Crystal, Space group, System, measured, Method, Remark, Result
AgGaSeS, Cc, (010) surface, -, r2SCAN+rVV10, -, surface energy σ 0.52 J m-2
GaGeTe, R-3m, -, -, "the study of doping limits (r2SCAN+rVV10, against HSE06's band edges)", -, n-type Fermi-level limit below EC 0.03 eV; p-type doping limit relative to the valence band maximum -0.92 eV
TbFeSi, "P4/nmm, no. 129", -, -, r2SCAN+rVV10, -, mean atomic volume 18.0 Å3/atom
NbPd9Cd2, "P4/mmm, no. 123", -, -, r2SCAN, -, D_calc 11.24 g/cc; cohesive energy 4.14 eV atom⁻¹; density of states at the Fermi level 0.478 per eV per atom
(100) AgZn2InTe4 surface, "I-4, no. 82", -, -, r2SCAN, -, surface energy σ 0.54 J m-2
Y16MgRu15O48, P-1, -, -, HSE06, -, computed VBM–CBM gap 0.38 eV
Pr3CuSi2, Pnma, -, -, r2SCAN, -, modulus of rigidity 40 GPa; tensile modulus 101 GPa
SrIr4Ge6, "I-42m, no. 121", -, -, r2SCAN, -, D_calc 10.76 g/cc; decomposition energy ΔEd (compound minus competing phases) 9 meV per atom; cohesive energy 5.33 eV atom⁻¹; density of states at the Fermi level 0.16 per eV per atom
ordered Mg0.25Hg0.5Cd0.25Te, "I-42m, no. 121", -, -, r2SCAN, -, net magnetization 0.00 μ_B/atom
(0001) ilmenite NaNbO3 surface, -, -, -, r2SCAN+rVV10, -, ionization potential (IP) 5.58 eV
(103) YFe2B2 surface, "I4/mmm, no. 139", -, -, r2SCAN, -, E_vac − EF 3.25 eV
ordered Ga0.75Al0.25P, "I-42m, no. 121", -, -, r2SCAN+rVV10, -, modulus of rigidity 56 GPa; tensile modulus 139 GPa
Mn12Ge5, R32, -, -, r2SCAN, -, enthalpy of formation -0.14 eV atom⁻¹
(211) ordered Mg0.5Zn0.5SnAs2 surface, "I-4, no. 82", -, -, r2SCAN+rVV10, -, surface energy σ 0.81 J m-2
Ba5Bi3O, "I4/mcm, no. 140", -, -, r2SCAN+rVV10, -, mean atomic volume 38.3 Å3/atom
SrMg4Ag2, "P4_2/mnm, no. 136", -, -, r2SCAN+rVV10, -, net magnetization 0.00 μ_B/atom
(210) Nb3Al2 surface, "P4/mbm, no. 127", -, -, r2SCAN, -, E_vac − EF 4.11 eV
(211) Mg4Al6O12Te surface, "I-43m, no. 217", -, -, r2SCAN, may be polar, surface energy σ 1.86 J m-2
Mn(NO3)2, Pa-3, -, -, r2SCAN+U, -, modulus of rigidity 10 GPa; tensile modulus 28 GPa
Zr30GaSn18Si5, "R-3m, no. 166", -, -, r2SCAN, -, mean atomic volume 21.3 Å3/atom
BiSb2Se2, "C2/m, no. 12", -, -, r2SCAN+D4, -, K0 26 GPa
Heusler Co2NbAl, "Fm-3m, no. 225", -, "ordered moment 0.67 μB (for Co), saturation moment per atom 0.338 μB (L2_1)", r2SCAN+rVV10, -, largest local moment 1.19 μB; saturation magnetization 0.45 T; abs((N_↑ − N_↓)/(N_↑ + N_↓)) at EF 100 %; energy gain of the FM state over the most stable alternative spin configuration 127 meV per magnetic atom
SbB31N32, "Imm2, no. 44", -, -, HSE06+D3, -, computed VBM–CBM gap 1.58 eV
HgInPTe, "R3m, no. 160", -, -, r2SCAN+rVV10, -, mean atomic volume 29.6 Å3/atom
Nb4AlC2, "Cmcm, no. 63", dilute Br solute, -, r2SCAN, -, E_sol(Br_C) 3.32 eV; ΔH_sol(Br on C site) at saturation 4.78 eV; volume change per Br atom substituting for C 15.6 Å³
YWN2, "P-1, no. 2", -, -, HSE06, -, computed VBM–CBM gap 0.37 eV
B4PF9, "Pnma, no. 62", -, -, r2SCAN, -, D_calc 1.94 g/cc; decomposition energy ΔEd (compound minus competing phases) 249 meV per atom; cohesive energy 4.96 eV atom⁻¹
rocksalt YN, "Fm-3m, no. 225", -, -, "HSE06 (on a learned potential's structures, which DFT didn't relax again where its forces were small, with any size correction from that potential's own relaxations, and in HSE06's lattice)", -, lowest barrier to long-range interstitial Cu migration with the HSE06 hybrid functional 0.408 eV
zircon-type ErPO4, -, -, "formation enthalpy -1985 kJ/mol (powder, 298 K, oxide-melt drop solution calorimetry)", r2SCAN, -, enthalpy of formation -3.34 eV atom⁻¹
AgCrP2Se6, C2, -, -, r2SCAN+rVV10, -, energy per unit area required to peel a layer from the bulk 16.6 meV/Å²
beta-NaFeO2-type ZnGeN2, -, -, -, r2SCAN, -, D_calc 6.07 g/cc; decomposition energy ΔEd (compound minus competing phases) -229 meV per atom; cohesive energy 4.07 eV atom⁻¹
AgCuZnGeTe4, I-4, -, -, "an optimally tuned hybrid (PBE-based, with a spin-orbit correction)", -, "offset of the lowest direct gap above the band gap, calculated with the optimally tuned hybrid 0.00 eV"